In experiments on Cs3Sb2Br9 (P-3m1), the optical gap is 2.3 eV (powder) and the optical gap is 2.3 eV (trigonal). We ran HSEsol on Cs3Sb2Br9 [P-3m1] and found that its calculated least direct gap is 2.36 eV, its calculated band gap with spin-orbit coupling is 2.18 eV, its density is 4.35 g/cm³ and its energy above competing phases is -30 meV/atom. We ran an optimally tuned hybrid (PBE-based, with a spin-orbit correction) on AlGeSe [P-3m1] and found that its calculated excess of the least direct gap over the band gap, by the optimally tuned hybrid is 0.24 eV. We ran r2SCAN on Sr4C3 [No. 123] and found that its calculated band gap is 0.0 eV. We ran r2SCAN on Hf5Mo2Co8Al5 [No. 139] and found that its density is 9.79 g/cm³, its energy above competing phases is 83 meV/atom, its cohesive energy is 5.36 eV/atom and its states at Fermi level is 0.34 per eV per atom. When Sr2NbMoO6 [P21/c] is calculated with HSE06, the calculated band gap is 1.2 eV. We ran r2SCAN on CdZnSe2 [P-4m2] and found that its bulk modulus is 58 GPa. We ran r2SCAN on Li2Si [No. 139] and found that its net moment is 0.0 μB/atom. We ran r2SCAN on Y3Hf5Si5 [P4/mbm] and found that its energy of formation is -0.8 eV/atom. We ran PBEsol on Zr2Fe3Si [No. 194] (remark: the magnetic order is undecided) and found that its largest atomic moment is 1.52 μB, its magnetisation is 0.54 T, its size of the spin polarisation at Fermi level is 10 % and its lead of parallel spins over the best other order is 4 meV per magnetic atom. We ran r2SCAN+rVV10 on Rh2Al2Bi [No. 139] and found that its energy of formation is -0.7 eV/atom. When YThAu2AlSn [No. 115] is calculated with HSEsol, the volume is 25 Å³/atom. When Ni2FeF7 [No. 2] is calculated with r2SCAN+U, the calculated band gap is 3.2 eV. We ran B3LYP on Ca8Ti7SiO24 [No. 2] and found that its net moment is 0.0 μB/atom. When LaCu3AlTc3O12 [No. 148] is calculated with HSE06, the net moment is 0.3 μB/atom. When Fe2ZnAl3 [I4122] is calculated with r2SCAN, the volume is 16 Å³/atom. When stannite Cu2CoGeS4 is calculated with HSEsol, the energy of formation is -0.6 eV/atom.